DFT results

Calculations on CsAg2F6 (No. 148) with r²SCAN yield a volume per atom of 18.0 Å³ per atom. With r²SCAN, we obtain for BiCuMo2O8 (No. 1) a volume per atom of 13.1 Å³ per atom. With r²SCAN+U, we obtain for LiCrVO4 (Imma) a volume per atom of 10.1 Å³ per atom. Calculations on orthorhombic KMnF3 (No. 62) with r²SCAN+U yield a volume per atom of 14.6 Å³ per atom. As measured, KMnF3 (Pm-3m) has a volume of 14.66 Å³/atom (190 K, diffraction). With r²SCAN, we obtain for Tl6RuO6 (No. 148) a volume per atom of 18.2 Å³ per atom. Calculations on C12H14N4S2 (No. 2) with r²SCAN+rVV10 yield a volume per atom of 9.9 Å³ per atom. Experimentally, C12H14N4S2 (P-1) has a volume of 10.66 Å³/atom (293 K, diffraction). Calculations on RbAuF6 (No. 166) with r²SCAN yield a volume per atom of 16.5 Å³ per atom. With r²SCAN+rVV10, we obtain for C26H28Cl2N4O2RuS2 (No. 5) a volume per atom of 10.0 Å³ per atom. Calculations on Ca2Pt3As (No. 166) with r²SCAN yield a volume per atom of 18.6 Å³ per atom. Calculations on Sr8NiCu2 (No. 12) with r²SCAN+rVV10 yield a volume per atom of 41.8 Å³ per atom. Calculations on Cs2CeBr5 (Pnma) with r²SCAN+U yield a volume per atom of 39.0 Å³ per atom. With r²SCAN, we obtain for Ca3Ir4In7 (No. 12) a volume per atom of 22.1 Å³ per atom. Calculations on TlSr2Cu2AmO7 (Pmm2) with r²SCAN+U yield a volume per atom of 13.7 Å³ per atom. Calculations on Pd13Sb2 (No. 2) with r²SCAN yield a volume per atom of 15.5 Å³ per atom. Calculations on Mg8Au3Sn2 (No. 65) with r²SCAN yield a volume per atom of 22.3 Å³ per atom. With r²SCAN, we obtain for NaTlCeF6 (No. 163) a volume per atom of 19.9 Å³ per atom.